First-principles data

Q: What does r2SCAN give for orthorhombic YSiB2 [Pbam, No. 55]?
A: The volume is 14 Å^3/atom.

Q: What does r2SCAN give for Li2MnF6 [Im-3]?
A: The volume is 37 Å^3/atom.
In experiments on Li2MnF6 (P-3m1), the volume is 10.44 Å³/atom (diffraction).

Q: What does r2SCAN give for orthorhombic Sr2Bi3 [Pnna, No. 52]?
A: The volume is 36 Å^3/atom.
As measured, Sr2Bi3 (Pnna) has a volume of 35.03 Å³/atom (diffraction).

Task: estimate the r2SCAN+U+rVV10 result for VTcCl6 [P-31m].
Answer: volume 25 Å^3/atom

Q: What does r2SCAN give for trigonal Cs2ThF6 [P-3, No. 147]?
A: The volume is 22 Å^3/atom.

Q: What does r2SCAN give for USeS [Immm]?
A: The volume is 24 Å^3/atom.

Q: What does r2SCAN+U give for orthorhombic FeMoO4 [Cmmm, No. 65]?
A: The volume is 11 Å^3/atom.

Task: estimate the r2SCAN result for tetragonal RbScCl2F2 [P4/mmm, No. 123].
Answer: volume 23 Å^3/atom